Calculated properties

FePt₃ in Cmmm, (001) plane strained biaxially by +4.5%
functional: PBEsol
DOS near E_F (about ±0.2 eV): 1.071 states/eV per atom
spin polarization near the Fermi level: -36.31 %
largest atomic spin magnetic moment: 3.162 Bohr magnetons
total energy per atom referenced to zero strain: 76.56 meV/atom
average of the two in-plane principal stresses (tension taken as positive): 17.79 GPa
measured: unstrained FePt3 (Cu3Au type, Pm-3m): ordered moment = 3.3 μB (for Fe, atomically ordered, neutron diffraction)

Sc₂YLaO₆ in P4/mmm
functional: TPSS
remark: doubtful: it includes the strain energy of another functional's geometry
heat of formation: -3.3 eV/atom

kesterite-type ZnCu₂GeSe₄, (100) plane strained biaxially by -4.5%
functional: LDA
cell parameter along the c axis: 10.45 angstrom
density: 6.054 g/cm³
mean distance to the closest neighbouring atom: 2.334 angstrom
shortest Ge–neighbor distance in the first coordination shell: 2.378 angstrom
longest Ge bond length in the first coordination shell: 2.378 angstrom
perpendicular strain ε_⊥ along the (100) normal: 5.556 %
measured: unstrained ZnCu2GeSe4 (I-4): a = 5.609, c = 11.043 Å (295 K, neutron powder Rietveld refinement); unstrained ZnCu2GeSe4 (stannite, I-42m): density = 5.52 g/cm³ (X-ray)

PtHf₃Si₄ in Pm, keeping the Ti₃PtSi₄ lattice
functional: vdW-DF
theoretical bandgap: 0.0 eV

Ga5AlP6 in Pm
functional: PET-OMat-S (machine-learned potential)
heat of formation: -0.5 eV/atom

Ta2Nb5C7 in C2/m, C2/m order with 38% unlike pairs
functional: PET-OMat-S (machine-learned potential)
volume: 11 Å³/atom

GaLaO₃ in I4/mcm, at 9 GPa
functional: PBE
cell length a: 5.430 angstrom
cell parameter along the c axis: 7.830 angstrom
density: 7.383 g/cm³
mean distance to the closest neighbouring atom: 2.062 angstrom
mean La-site bond distance (CN = 4): 2.465 angstrom
measured: GaLaO3 (perovskite, Pnma) at ambient pressure: density = 7.208 g/cm³ (from unit-cell volume)

AlY₂ScO₆ in P6̄m2
functional: MACE-MPA-0+D3(BJ) (machine-learned potential)
heat of formation: -3.6 eV/atom